PBEsol predicts that monoclinic CMnNa₃O₇P (P2₁/m) has a largest local spin magnetic moment μ_spin of 4.475 μ_B. RPBE gives orthorhombic Ge₂VZn₂ (Imm2) a magnetic moment of 0.52 Bohr magnetons per atom. In the lab, unstrained GdN (Fm-3m) shows a volume of 15.62 Å³/atom (diffraction). PBE predicts that B1 gadolinium mononitride (+0.5% isotropic strain within the (110) plane) has an atomic volume of 15.6 Å³ per atom. PET-OMat-S (machine-learned potential) predicts that Y-123 (Ba₂Cu₃O₇Y) (+1.5% shear deformation between [010] and [100]) has an E_strained − E_unstrained of 0.814 meV/atom and a τ_shear of 1.258 GPa. PBE+D3(BJ) predicts that WMoS4 (P-3m1) (+1% biaxial strain in the (0001) plane) has an E_strained − E_unstrained of 2.889 meV/atom and an average in-plane stress (tensile positive) of 2.835 GPa. MACE-MPA-0 (machine-learned potential) gives In4PbSi (R3m) a B0 of 31 GPa. MACE-MPA-0 (machine-learned potential) predicts that Cd5S3SeTe (Imm2) has a VRH shear modulus G of 13.73 GPa and a Young's modulus (Voigt–Reuss–Hill average) of 37.35 GPa. r2SCAN predicts that orthorhombic InN₆Sc₄Y (Amm2) (-1.2% isotropic strain within the (001) plane) has a maximum distance from In to its first-shell neighbors of 2.345 Å and a relative change in the (001) interplanar spacing of 1.399 %. r2SCAN predicts that monoclinic Al₃B₃N₈Sc₂ (Pm) (at 8 GPa) has a lattice parameter a of 5.398 Å, a b of 2.959 Å, a unit-cell edge length c of 9.183 Å, a theoretical density of 3.571 g/cm3, an average nearest-neighbor distance of 1.704 Å and a minimum first-shell coordination distance d_min of Sc of 1.985 Å. HSE06@PBE gives a 2D sheet of Hf₂S₂Se₄Zr a VBM depth below vacuum of 6.19 eV. RPBE gives trigonal PbSSe₂Sn₂ (P3̄m1) (-3.6% isotropic strain within the (112̄0) plane) an atomic volume of 27.6 Å³ per atom. MACE-MPA-0+D3(BJ) (machine-learned potential) gives monoclinic MgO₇Zn₆ (C2/m) a minimum optical phonon frequency ω_min at the Γ point (imaginary modes negative) of 121.7 cm^-1. LDA gives monoclinic Ge₃Sn (P2₁/m) an atomic volume of 24.5 Å³ per atom. r2SCAN gives rhombohedral CdSSeZn (R3m) an atomic volume of 24.0 Å³ per atom. PET-MAD-S 1.6 (machine-learned potential) gives rhombohedral As₂GaSc (R3̄m) a formation enthalpy of -0.66 eV per atom. PBE+U predicts that monoclinic O₈Sb₃V₂ (C2/c) has a lattice parameter a of 12.77 Å, a b of 5.121 Å, a unit-cell edge length c of 11.31 Å and a ∠(a, c) of the conventional cell of 98.00 °.